First-principles data

TM run on MgAl4O7 (C2/c), neutral Al interstitial, 48-atom cell finished: cell spin magnetic moment = 1 μB, largest local magnetic moment (spin contribution) = 0.127 μB
MACE-MPA-0 (machine-learned potential) run on In2Al2AsSb3 (Cm), neutral As-on-In antisite (site 1 of 4), 48-atom cell, from the pure elements finished: defect formation enthalpy ΔH_f = 0.91 eV
optPBE-vdW run on monoclinic In₇As₂Sb₅ (C2/m, #12), neutral Sb vacancy (VSb) (site 2 of 3), 42-atom cell finished: near-Fermi-level density of states (DOS, window half-width ≈ 0.4 eV) = 0.530 states/eV per atom
r²SCAN run on trigonal TiWP₂ (P3̄m1, #164) finished: near-Fermi-level density of states (DOS, window half-width ≈ 0.2 eV) = 0.416 states/eV per atom, average v_F = 3.363 10⁵ m/s
HSE03+SOC run on (100) orthorhombic CaMgGe surface (Pnma, #62), 18.5 Å film finished: surface energy γ = 0.84 J m-2
HSE06 run on orthorhombic Rb₂PdF₂Cl₂ (Pmm2, #25) (remark: doubtful) finished: computed largest eigenvalue gap in the neighborhood of the Fermi level = 3.377 eV
HISS run on (100) tetragonal Ir₃Rh surface (I4/mmm, #139), 9.5 Å film finished: near-Fermi-level density of states (DOS, window half-width ≈ 0.2 eV) = 0.731 states/eV per atom
PET-OMAD-S+D3(BJ) (machine-learned potential) run on monoclinic InAl₂Ga₃Te₃Se₃ (Cm, #8) finished: Hill-averaged shear modulus G_H = 19.07 GPa, Young's modulus (Voigt–Reuss–Hill average) = 47.57 GPa, highest Γ-point phonon frequency of the simulation cell = 368.4 cm⁻¹, ΔE_mix vs. Cm InGa₅Te₃Se₃ and Cm InAl₅Te₃Se₃ = -16.47 meV atom⁻¹, Poisson's ratio (Voigt–Reuss–Hill average) = 0.247
HSE06 run on (001) monoclinic Zr₃CoBi surface (P2₁/m, #11), 13.9 Å film finished: near-Fermi-level density of states (DOS, window half-width ≈ 0.2 eV) = 0.674 states/eV per atom
AM05 run on (100) tetragonal CdZn₃O₄ surface (I4̄2m, #121), 11.7 Å film (remark: doubtful: it includes the strain energy of another functional's geometry) finished: surface energy γ = 2.03 J m-2
HSE06 run on trigonal Mg₂ZnAs₂ (P3m1, #156), Cd replacing Zn (CdZn), 1 in 6 finished: computed largest eigenvalue gap in the neighborhood of the Fermi level = 1.163 eV, computed energy of the lowest unoccupied state relative to the highest occupied state = 1.163 eV
HSE12s run on tetragonal LaRu₂Ge₂ (I4/mmm, #139) finished: near-Fermi-level density of states (DOS, window half-width ≈ 0.2 eV) = 0.340 states/eV per atom
MACE-MPA-0 (machine-learned potential) run on orthorhombic AgPd₇Al (Imm2, #44) finished: E_form = -0.29 eV per atom
r2SCAN+D3(BJ) run on tetragonal MgZn₂Se₃ (I4̄m2, #119), neutral Cu interstitial (Cuᵢ), 30-atom cell finished: computed largest eigenvalue gap in the neighborhood of the Fermi level = 1.855 eV, computed energy of the lowest unoccupied state relative to the highest occupied state = 0.000 eV
r2SCAN+rVV10 run on (100) orthorhombic Bi₂Se₂Te surface (Immm, #71), 10.6 Å film finished: IP = 5.20 eV
BLYP run on trigonal Cd₈SeTe₇ (P3m1, #156), Bi replacing Te (BiTe) (site 1 of 7), 1 in 21 (remark: doubtful: the moment doesn't fit the electron count, so bands are partly filled on this k-mesh) finished: cell spin magnetic moment = 0.570 μB, largest local magnetic moment (spin contribution) = 0.127 μB
vdW-DF-C09 run on (100) tetragonal Ti₂Pt₂In surface (P4/mbm, #127), 7.4 Å film (remark: doubtful: it includes the strain energy of another functional's geometry) finished: surface energy γ = 2.31 J m-2
GGA-PBEsol run on cubic La₆In₂NO (Fm3̄m, #225), neutral C interstitial (Cᵢ), 40-atom cell, from the pure elements finished: defect formation enthalpy ΔH_f = 1.12 eV
EAM (force field) run on trigonal Pt₇Ni₂ (P3̄1m, #162) finished: lowest ω_opt(Γ) (< 0 if imaginary) = 65.09 cm⁻¹
r2SCAN+D3(BJ) run on orthorhombic MoVS₃Se (Pmm2, #25), neutral Cu interstitial (Cuᵢ), 24-atom cell finished: max. displacement of host atoms = 0.173 Å
r2SCAN+D3(BJ) run on monoclinic Sr₂AgAuO₄ (C2/m, #12), neutral F interstitial (Fᵢ), 24-atom cell, from the pure elements (remark: doubtful: it includes the strain energy of another functional's geometry) finished: defect formation enthalpy ΔH_f = -1.46 eV
MACE-MPA-0+D3(BJ) (machine-learned potential) run on La2FeAlO6 (I4/m), (100) surface, 10.8 Å film (remark: not the ground state) finished: surface energy γ = 1.30 J m-2
rev-vdW-DF2 run on orthorhombic WReO₆ (Amm2, #38) finished: near-Fermi-level density of states (DOS, window half-width ≈ 0.2 eV) = 0.327 states/eV per atom
HISS run on (112̄0) rhombohedral AlSnS₂ surface (R3̄m, #166), 3.5 Å film finished: vacuum work function = 5.05 eV
GGA-PBEsol run on orthorhombic Ti₃VS₈ (Immm, #71) finished: magnetization M = 0.01 μ_B/atom
LAK run on cubic ZrCu₂Zn (Fm3̄m, #225) finished: near-Fermi-level density of states (DOS, window half-width ≈ 0.4 eV) = 0.339 states/eV per atom
GGA-PBEsol run on (001) rock-salt USb surface, 12.2 Å film finished: mean distance to the closest neighbouring atom = 3.025 Å, separation of the film's two opposite outermost atomic planes = 9.748 Å, shortest interatomic contact = 2.974 Å
r²SCAN run on monoclinic BaTeI (C2/m, #12), neutral I-on-Te antisite (ITe), 30-atom cell finished: max. displacement of host atoms = 0.541 Å
MACE-MPA-0 (machine-learned potential) run on rhombohedral Sr₂NiGe (R3m, #160), Si replacing Ge (SiGe), 1 in 7 finished: ΔE_sub = 0.12 eV
OFR2 run on monoclinic InNbO₄ (P2/c, #13) finished: atomic volume = 12.1 Å³ per atom; vs experimental value: volume 11.96 Å³/atom (diffraction)
HSE06 run on tetragonal RhPtAl₂ (P4/mmm, #123) finished: near-Fermi-level density of states (DOS, window half-width ≈ 0.4 eV) = 0.201 states/eV per atom
r²SCAN run on trigonal Na₂SnF₆ (P3̄1m, #162), O replacing F (OF), 1 in 36 finished: cell spin magnetic moment = 1 μB, largest local magnetic moment (spin contribution) = 0.873 μB